DFT results

Task: estimate the SevenNet-0 (machine-learned potential) result for intermetallic YScAg₄ (C2/m) ((010)-plane biaxial strain: +1.5%).
Answer: frequency of the lowest Γ-point optical mode (negative values denote imaginary frequencies) 67.44 cm⁻¹

Task: estimate the DFT-r2SCAN result for MgZrRu4 (F-43m) (+1% biaxial strain in the (001) plane).
Answer: frequency of the lowest Γ-point optical mode (negative values denote imaginary frequencies) 48.59 cm⁻¹

Task: estimate the SevenNet-0 (machine-learned potential) result for intermetallic AuAl (Pnma) (remark: doubtful: it relaxed to a cell whose proportions differ from the given one's by over 8%).
Answer: frequency of the lowest Γ-point optical mode (negative values denote imaginary frequencies) 40.97 cm⁻¹

Q: What does SevenNet-l3i5 (machine-learned potential) give for L10 MnAl ((110)-plane biaxial strain: -1.6%)?
A: The frequency of the lowest Γ-point optical mode (negative values denote imaginary frequencies) is 266.7 cm⁻¹.

Task: estimate the DFT-PBEsol result for HfSeH₂ (Pmn2₁).
Answer: frequency of the lowest Γ-point optical mode (negative values denote imaginary frequencies) 101.1 cm⁻¹

Task: estimate the PET-OMat-S (machine-learned potential) result for rubidium tin chloride (Rb₂SnCl₆) (P3̄m1).
Answer: frequency of the lowest Γ-point optical mode (negative values denote imaginary frequencies) 17.71 cm⁻¹

Q: What does DFT-r2SCAN give for scandium nitride (Sc₃N₂) (R3̄m)?
A: The frequency of the lowest Γ-point optical mode (negative values denote imaginary frequencies) is 136.5 cm⁻¹.

Q: What does rigid-ion Morse (force field) give for TiGeO₄ (I4̄m2) ((110)-plane biaxial strain: -3.6%)?
A: The frequency of the lowest Γ-point optical mode (negative values denote imaginary frequencies) is 242.2 cm⁻¹.

Task: estimate the PET-MAD-S 1.6 (machine-learned potential) result for intermetallic V₃W₅ (Im3̄m).
Answer: frequency of the lowest Γ-point optical mode (negative values denote imaginary frequencies) 134.5 cm⁻¹

Task: estimate the DFT-HSE06 result for lanthanum ruthenium zinc carbide (LaRu₂Zn₂C) (P4/mmm).
Answer: frequency of the lowest Γ-point optical mode (negative values denote imaginary frequencies) 111.1 cm⁻¹

Task: estimate the DFT-r2SCAN result for NiSnF6 (R-3) (-3% uniaxial strain along [0001], other dimensions held).
Answer: frequency of the lowest Γ-point optical mode (negative values denote imaginary frequencies) 150.2 cm⁻¹

Q: What does DFT-PBEsol give for TaTi₂CN₂ (Cm)?
A: The frequency of the lowest Γ-point optical mode (negative values denote imaginary frequencies) is 153.2 cm⁻¹.

Task: estimate the DFT-r2SCAN result for Cu2ZnGeTe4 (I-4).
Answer: frequency of the lowest Γ-point optical mode (negative values denote imaginary frequencies) 56.78 cm⁻¹, κ_l,avg (300 K) 9.480 W/m-K, lattice thermal conductivity perpendicular to the c axis at 300 K 9.554 W/m-K, κ_L,c(300 K) 9.332 W/m-K and κ_l,avg (300 K, no isotope scattering) 9.709 W/m-K
As measured, it has a thermal conductivity of 3.8 W/(m K) (295 K, less the electrons' part, lattice part).

Task: estimate the DFT-r2SCAN result for CsKLi2ZrSe4 (P2).
Answer: frequency of the lowest Γ-point optical mode (negative values denote imaginary frequencies) 21.42 cm⁻¹, ε_∞ (isotropic average) 3.779 and zero-frequency electronic refractive index (directional average) 1.944

Q: What does MACE-MPA-0 (machine-learned potential) give for intermetallic V₃In (Pm3̄n)?
A: The frequency of the lowest Γ-point optical mode (negative values denote imaginary frequencies) is 48.67 cm⁻¹.

Task: estimate the SevenNet-l3i5 (machine-learned potential) result for PbVO₂H (P4/mmm) (remark: not the ground state; doubtful: it relaxed to a cell whose proportions differ from the given one's by over 8%).
Answer: frequency of the lowest Γ-point optical mode (negative values denote imaginary frequencies) -318.4 cm⁻¹

Task: estimate the DFT-PBEsol result for MgGaScSe₂Te₂ (C2) (with the lattice vectors of MgGaAlSe₂Te₂).
Answer: frequency of the lowest Γ-point optical mode (negative values denote imaginary frequencies) 46.14 cm⁻¹, ε_∞ (isotropic average) 8.358 and zero-frequency electronic refractive index (directional average) 2.891

Q: What does DFT-r2SCAN give for NH₄At (Imm2) ((001)-plane biaxial strain: -1%)?
A: The frequency of the lowest Γ-point optical mode (negative values denote imaginary frequencies) is -114.7 cm⁻¹, the ε_∞ (isotropic average) is 3.103 and the zero-frequency electronic refractive index (directional average) is 1.762.

Task: estimate the HSE06+D3 result for molybdenum tungsten selenide (Mo₂WSe₆) (Cm) (external pressure of 0.5 GPa).
Answer: frequency of the lowest Γ-point optical mode (negative values denote imaginary frequencies) 119.2 cm⁻¹

Task: estimate the DFT-PBEsol result for Cd₂OTe (I4̄2d).
Answer: frequency of the lowest Γ-point optical mode (negative values denote imaginary frequencies) 39.19 cm⁻¹

Q: What does DFT-PBEsol give for MgZn₅S₂Se₄ (Cm) (uniaxial strain ∥ [001]: -0.5%)?
A: The frequency of the lowest Γ-point optical mode (negative values denote imaginary frequencies) is 47.49 cm⁻¹, the ε_∞ (isotropic average) is 6.430 and the zero-frequency electronic refractive index (directional average) is 2.536.

Task: estimate the SevenNet-l3i5 (machine-learned potential) result for Ga3Al2Bi3Sb2 (C2) (+2.4% biaxial strain in the (001) plane, other dimensions held).
Answer: frequency of the lowest Γ-point optical mode (negative values denote imaginary frequencies) 50.45 cm⁻¹

Q: What does DFT-HSE06 give for Cd2ZnS2Te (P3m1)?
A: The frequency of the lowest Γ-point optical mode (negative values denote imaginary frequencies) is 34.72 cm⁻¹.

Q: What does MEAM (force field) give for VPt (P4/mmm) (-1% uniaxial strain along [001])?
A: The frequency of the lowest Γ-point optical mode (negative values denote imaginary frequencies) is 284.5 cm⁻¹.